According to r²SCAN, iron diantimonide (FeSb2) (#58) has a volume of 21.1 Å³ per atom. As measured, FeSb2 (Pnnm) has a volume of 20.32 Å³/atom (diffraction). At the r²SCAN level, Pd2AgHg (Pmmm) shows a volume of 16.8 Å³ per atom. According to r²SCAN, FeCoNi2 (#139) has a volume of 10.9 Å³ per atom. At the r²SCANh level, LiAlTiO4 (#19) shows a volume of 9.6 Å³ per atom. At the r²SCAN level, Ti2TlC (#166) shows a volume of 15.3 Å³ per atom. According to r²SCAN, Cd3Sb2O8 (#88) has a volume of 12.9 Å³ per atom. At the r²SCAN+rVV10 level, Mg5InAs (#123) shows a volume of 22.1 Å³ per atom. At the r²SCAN level, Ca2Zr7O16 (#148) shows a volume of 12.4 Å³ per atom. According to HSE, K6Mg3As4S12 (P-43m) has a volume of 35.6 Å³ per atom. According to HSE, Ag3Ir7S12 (#12) has a volume of 18.6 Å³ per atom. At the r²SCAN+U level, GeVO3 (#148) shows a volume of 10.1 Å³ per atom. According to r²SCAN, MgAl3GeN5 (#31) has a volume of 10.9 Å³ per atom.